Simulation summary

orthorhombic GaP₃N₆ (space group Pna2₁)
functional: r2SCAN+rVV10
atomic volume: 11 Å3/atom

tetragonal MgHg₄Se₅ (space group I4̄m2)
functional: r2SCAN+rVV10
atomic volume: 28 Å3/atom

triclinic Ag₂MnCl₅ (space group P1)
functional: HSE06
atomic volume: 29 Å3/atom

monoclinic CaNiSnN₂ (space group P2₁/m)
functional: r2SCAN
atomic volume: 13 Å3/atom

rhombohedral CuSi₃ (space group R3̄m)
functional: r2SCAN
atomic volume: 18 Å3/atom

orthorhombic NaFe₂SbO₆ (space group Pbcm)
functional: r2SCAN+U
atomic volume: 12 Å3/atom

trigonal CoPtGa₂Te₆ (space group P3̄1m)
functional: r2SCAN+rVV10
atomic volume: 25 Å3/atom

tetragonal YBiCoO₆ (space group P4/nmm)
functional: r2SCAN+U+rVV10
atomic volume: 11 Å3/atom

Zn2InCrS5 (space group Pc)
functional: r2SCAN+rVV10
atomic volume: 21 Å3/atom

monoclinic Y₂Zn₂Se₅ (space group Cm)
functional: r2SCAN+rVV10
atomic volume: 26 Å3/atom

monoclinic TaPtTe₃ (space group C2/m)
functional: r2SCAN+rVV10
atomic volume: 27 Å3/atom

tetragonal CaSO₄ (space group I4₁/a)
functional: r2SCAN
atomic volume: 11 Å3/atom
experimental value: CaSO4 (Cmcm): volume 12.71 Å³/atom (diffraction)

CuSiO (space group C2)
functional: r2SCAN
atomic volume: 13 Å3/atom

monoclinic Li₂₃(O₂)₂₄ (space group C2/m)
functional: r2SCAN
atomic volume: 9 Å3/atom

tetragonal La₂PtGe₂ (space group I4₁/amd)
functional: PBEsol
atomic volume: 24 Å3/atom

rhombohedral NaNbN₂ (space group R3̄m)
functional: HSE06
atomic volume: 12 Å3/atom

orthorhombic TiMoF₈ (space group Cmmm)
functional: r2SCAN+U+rVV10
atomic volume: 12 Å3/atom

Ag4WTe4 (space group P1)
functional: r2SCAN+rVV10
atomic volume: 24 Å3/atom

monoclinic KAlBi (space group P2₁/m)
functional: r2SCAN
atomic volume: 34 Å3/atom

Na2AuHgSbTe (space group P-6m2)
functional: r2SCAN+rVV10
atomic volume: 27 Å3/atom

triclinic Dy₂PdGeO₆ (space group P1̄)
functional: r2SCAN
atomic volume: 13 Å3/atom

monoclinic BiPtO₄ (space group C2)
functional: r2SCAN+rVV10
atomic volume: 13 Å3/atom

orthorhombic LuCuO₃ (space group P2₁2₁2₁)
functional: r2SCAN+U
atomic volume: 12 Å3/atom

monoclinic Na₂Mn₂Si₂O₇ (space group P2₁/c)
functional: r2SCAN+U
atomic volume: 13 Å3/atom
experimental value: volume 12.86 Å³/atom (diffraction)